Simulation summary

Within r2SCAN meta-GGA, PbTaNbV2O11 in R3m (+2% biaxial strain in the (0001) plane) is found to have a computed minimum direct energy gap of 2.833 eV.

Within MACE-MPA-0 (machine-learned potential), Fe₃GaZn₂ in P4/mmm, tetragonal is found to have an enthalpy of formation of 0.1 eV/atom.

Nb₂S₃Se₃Ta in P3m1, trigonal was studied in r2SCAN-L, where its computed band gap equals 0.0 eV.

Nb2Mo3Se10 in Cm (at 3 GPa) was studied in rVV10 (remark: doubtful: the average over energy may be far from the value at the Fermi level itself, and can even change the other way), where its N(E) within ~0.4 eV of E_F equals 0.327 states/eV per atom.

Within vdW-DF2, CdMg₂O₄Zn in C2/m, monoclinic is found to have a V/N of 11 Å³ per atom.

Within r2SCAN meta-GGA, AgSc₄Zr in P4/mmm, tetragonal ((001) biaxial strain, ε = +1.6%) is found to have an a of 3.292 Å, a c lattice constant of 12.94 Å, a volumetric mass density of 4.487 g/cm^3, an average nearest-neighbor distance of 3.075 Å, a minimum first-shell distance around Zr of 3.194 Å and a longest Zr bond length in the first coordination shell of 3.292 Å.

GaRu₈ in I4/mmm, tetragonal (in the unit cell of Co₈Ga) was studied in DFT (PBEsol), where its N(E) within ~0.2 eV of E_F equals 0.627 states/eV per atom.

GePdTi in Pnma, orthorhombic (at 10 GPa) was studied in r2SCAN meta-GGA, where its a equals 6.259 Å, its b lattice parameter equals 3.781 Å, its c lattice constant equals 7.447 Å, its volumetric mass density equals 8.554 g/cm^3, its average nearest-neighbor distance equals 2.480 Å and its minimum first-shell distance around Ge equals 2.418 Å. Experimentally, GePdTi (Pnma) has a = 6.371, b = 3.857, c = 7.537 Å (X-ray diffraction, on the paper's own axes).

Fe₂N₃NaSr₂ in C2/c, monoclinic (-3% [100] uniaxial strain) was studied in PET-OMat-S (machine-learned potential), where its V/N equals 16 Å³ per atom.

Within HSE03, N₈Ti₃Y₅ in R-3m, rhombohedral (C2/m-ordered, unlike-pair fraction 50%) (remark: doubtful: it includes the strain energy of another functional's geometry) is found to have a configurational energy (R-3m ordering taken as zero) of 0.001 meV atom⁻¹.

Pd₅Ti₃ in P4/mmm, tetragonal (+2.4% [100] uniaxial strain) was studied in EAM (force field), where its strain-induced change in total energy equals 0.145 meV atom⁻¹ and its uniaxial stress (tension positive) equals 0.065 GPa.

Na2PtC6N6 in P-31m was studied in r2SCAN-L, where its V/N equals 17 Å³ per atom.

B-niobium pentoxide in C2/c, monoclinic was studied in GLLB-SC, where its computed band gap equals 4.9 eV. As measured, Nb2O5 (phase not stated) has a band gap of 3.49 eV (approximate).

AlCuRuZr in F-43m, cubic was studied in DFT-LDA, where its N(E) within ~0.2 eV of E_F equals 0.594 states/eV per atom and its average Fermi velocity equals 4.361 10⁵ m/s.

H₄PtSr₂ in I4/mmm, tetragonal was studied in SevenNet-l3i5+D3(BJ) (machine-learned potential), where its lowest zone-center optical phonon frequency (negative if imaginary) equals 79.24 cm⁻¹.

Within r2SCAN meta-GGA, CaHf₂KO₆ in Cmmm, orthorhombic is found to have an enthalpy of formation of -3.2 eV/atom.